First-principles data

According to revPBE+D3(BJ), In2PAs (P-4m2) (+2.25% uniaxial strain along [001]) has a lowest optical-branch frequency at the BZ center (negative for an imaginary mode) of 50.86 cm^-1. At the GGA-PBEsol level, perovskite potassium trifluoromagnesate (+3% uniaxial strain along [110]) shows a lowest optical-branch frequency at the BZ center (negative for an imaginary mode) of 126.1 cm^-1, an ε_∞ (isotropic average) of 2.090 and a directionally averaged long-wavelength refractive index of 1.446. In the lab, unstrained KMgF3 (Pm-3m) shows a refractive index of 1.404 (powder, at 589 nm, grain immersion). In the lab, unstrained KMgF3 (cubic perovskite, Pm-3m) shows an electronic permittivity of 2.04. At the GGA-PBEsol level, WSiC2 (P3m1) (+1.5% biaxial strain in the (0001) plane) shows a lowest optical-branch frequency at the BZ center (negative for an imaginary mode) of 150.0 cm^-1. According to MACE-MPA-0 (machine-learned potential), tetragonal ordered Mg0.5Cd0.25Zn0.25O (P4/mmm) (-1% biaxial strain in the (110) plane) has a lowest optical-branch frequency at the BZ center (negative for an imaginary mode) of 106.4 cm^-1. According to GGA-PBE, orthorhombic Ga3AsSb2 (Imm2) (-1.6% uniaxial strain along [100]) has a lowest optical-branch frequency at the BZ center (negative for an imaginary mode) of 54.08 cm^-1. At the AM05 level, hexagonal BaAlSi (P-6m2) (-1.5% biaxial strain in the (0001) plane) shows a lowest optical-branch frequency at the BZ center (negative for an imaginary mode) of 105.5 cm^-1. According to EAM (force field), orthorhombic Ti3MoCo2 (Fmm2) (remark: doubtful: it relaxed to a cell whose proportions differ from the given one's by over 8%) has a lowest optical-branch frequency at the BZ center (negative for an imaginary mode) of 121.2 cm^-1. At the MACE-MPA-0 (machine-learned potential) level, monoclinic CuAl3 (C2/m) (+1.2% uniaxial strain along [100]) shows a lowest optical-branch frequency at the BZ center (negative for an imaginary mode) of 68.12 cm^-1. At the RPBE level, Al2PAs (P-4m2) shows a lowest optical-branch frequency at the BZ center (negative for an imaginary mode) of 124.2 cm^-1. At the MACE-MPA-0 (machine-learned potential) level, cubic Ba2OsGaO6 (Fm-3m) (remark: not the ground state) shows a lowest optical-branch frequency at the BZ center (negative for an imaginary mode) of 121.0 cm^-1. At the GGA-PBEsol level, a sheet of BN (+1.5% biaxial strain in its plane) shows a lowest optical-branch frequency at the BZ center (negative for an imaginary mode) of 806.4 cm^-1. According to GGA-PBEsol, trigonal MoSi3C4 (P3m1) has a lowest optical-branch frequency at the BZ center (negative for an imaginary mode) of 74.02 cm^-1. According to MACE-MPA-0 (machine-learned potential), trigonal ordered CuS0.5Se0.5 (P3m1) has a lowest optical-branch frequency at the BZ center (negative for an imaginary mode) of 61.35 cm^-1. At the Tersoff (force field) level, Ge3Si (P-6m2) (-1% uniaxial strain along [0001]) shows a lowest optical-branch frequency at the BZ center (negative for an imaginary mode) of 75.41 cm^-1. According to PET-OMat-S (machine-learned potential), monoclinic TaW4 (C2/m) has a lowest optical-branch frequency at the BZ center (negative for an imaginary mode) of 129.2 cm^-1. According to PET-OMAD-S (machine-learned potential), monoclinic NbW6 (C2/m) has a lowest optical-branch frequency at the BZ center (negative for an imaginary mode) of 90.57 cm^-1. At the MACE-MPA-0 (machine-learned potential) level, an ultrathin sheet of Sb2SSeTe shows a lowest optical-branch frequency at the BZ center (negative for an imaginary mode) of 44.73 cm^-1. According to PET-MAD-S 1.6 (machine-learned potential), monoclinic ordered HfSi0.875Ge0.125 (C2/m) (remark: doubtful: it relaxed to a cell whose proportions differ from the given one's by over 8%) has a lowest optical-branch frequency at the BZ center (negative for an imaginary mode) of -134.4 cm^-1. According to DFT-LDA, TiSi (Cmmm) (+1.5% biaxial strain in the (001) plane) has a lowest optical-branch frequency at the BZ center (negative for an imaginary mode) of 147.4 cm^-1. At the SevenNet-0 (machine-learned potential) level, Mn2PtPd (Pmmm) (remark: not the ground state) shows a lowest optical-branch frequency at the BZ center (negative for an imaginary mode) of 96.98 cm^-1. At the SevenNet-l3i5 (machine-learned potential) level, trigonal ordered CdS0.5Se0.5 (P3m1) (at 1 GPa) shows a lowest optical-branch frequency at the BZ center (negative for an imaginary mode) of 36.60 cm^-1. According to GGA-PBEsol, an ultrathin sheet of ZrSnS4 (+2.4% uniaxial strain in its plane, at right angles to a shortest lattice vector, other dimensions held) has a lowest optical-branch frequency at the BZ center (negative for an imaginary mode) of 27.44 cm^-1. According to GGA-PBE, a sheet of Hf3S5Te has a lowest optical-branch frequency at the BZ center (negative for an imaginary mode) of 52.17 cm^-1. At the EAM (force field) level, tetragonal Ti2Co3Al3 (P-4m2) shows a lowest optical-branch frequency at the BZ center (negative for an imaginary mode) of 128.6 cm^-1.